DFT results

[HSE06@PBE] HfSSe [P3m1], sheet, 3 layers: calculated direct band gap = 2.490 eV
[PBE] ZnSe, (10-10) slab, approximately 14 Å thick, with S on the outermost Se sites: calculated direct band gap = 1.806 eV
[HSEsol] SnSi2 [I41/amd], (100) surface, 8.2 Å film, hydrogen-capped: calculated direct band gap = 1.318 eV
[HSE06@PBE] zinc-blende CdTe [F-43m], (110) surface, 11.4 Å film: calculated direct band gap = 2.008 eV; vs observed: bulk CdTe (F-43m): band gap 1.44 eV
[optB88-vdW] alpha-HfNCl, ultrathin sheet, 2 ML: calculated direct band gap = 2.362 eV; vs observed: bulk HfNCl (R-3m): smallest direct gap 4.0 eV (powder, optical spectroscopy)
[HSE06] ST12 Ge (001), d_slab = 5.4 Å, hydrogen termination: calculated direct band gap = 2.618 eV
[HSE06] Y2Sc2InN5 [C2/m]: calculated direct band gap = 2.315 eV
[PBE] anatase TiO2 (100), 3.8 Å thin film: calculated direct band gap = 3.074 eV; vs observed: bulk TiO2 (anatase, I41/amd): smallest direct gap 3.5 eV
[HSE06@PBE] scheelite-type CaSeO4 (001), 11.6 Å thin film: calculated direct band gap = 5.504 eV
[HSE06] cubic ReSTe [F-43m, no. 216]: calculated direct band gap = 1.174 eV
[HSE06@PBE] Mg3Zn3SSe5 [Cm], (010) surface, 18.5 Å film: calculated direct band gap = 2.883 eV
[HSE06@PBE] orthorhombic SnGeSe2 [Pmc21, no. 26], ultrathin sheet, 2 ML: calculated direct band gap = 1.427 eV
[LDA] skippenite (Bi2Se2Te) [R-3m, no. 166]: calculated direct band gap = 0.375 eV; vs observed: Bi2Se2Te (alloy, R-3m): band gap 0.25 eV (ARPES at 10-80 K)
[HSE06@PBE] Zn3STe2 [Cm], (010) surface, 6.3 Å film: calculated direct band gap = 2.386 eV
[LDA] zinc-blende SnGe (110), d_slab = 6.5 Å, hydrogen termination: calculated direct band gap = 1.450 eV
[r2SCAN] rhombohedral SbI3 [R-3, no. 148], ultrathin sheet, 2 ML: calculated direct band gap = 2.410 eV; vs observed: bulk SbI3 (R-3): band gap 2.2 eV
[PBE+U] delafossite InCuO2 [R-3m]: calculated direct band gap = 1.006 eV
[PBE+D3(BJ)] monoclinic BiSbTe3 [Cm, no. 8] (remark: doubtful: the gap is so narrow that the bands may be crossed or inverted): calculated direct band gap = 0.050 eV
[HSE06] cubic ZnTe (110) [F-43m, no. 216], 4.3 Å thin film: calculated direct band gap = 3.288 eV; vs observed: bulk ZnTe (F-43m): band gap 2.26 eV
[TPSS] Mg3ZnO4 [P3m1], (11-20) surface, 4.8 Å film: calculated direct band gap = 2.559 eV
[PBEsol] ScInO3 [R3c], (11-20) surface, 10.8 Å film: calculated direct band gap = 2.133 eV
[HSE06@PBE] diamond cubic Si [Fd-3m], (001) surface, 8.2 Å film, hydrogen-capped: calculated direct band gap = 2.144 eV; vs observed: bulk Si (Fd-3m): smallest direct gap 3.4 eV (298 K, at Γ)
[PBEsol] GeO2, (001) slab, thickness t ≈ 7 Å: calculated direct band gap = 0.604 eV
[PBE+D3] InSe [R3m], sheet, 2 layers: calculated direct band gap = 1.135 eV; vs observed: bulk InSe (rhombohedral, R3m): smallest direct gap 1.35 eV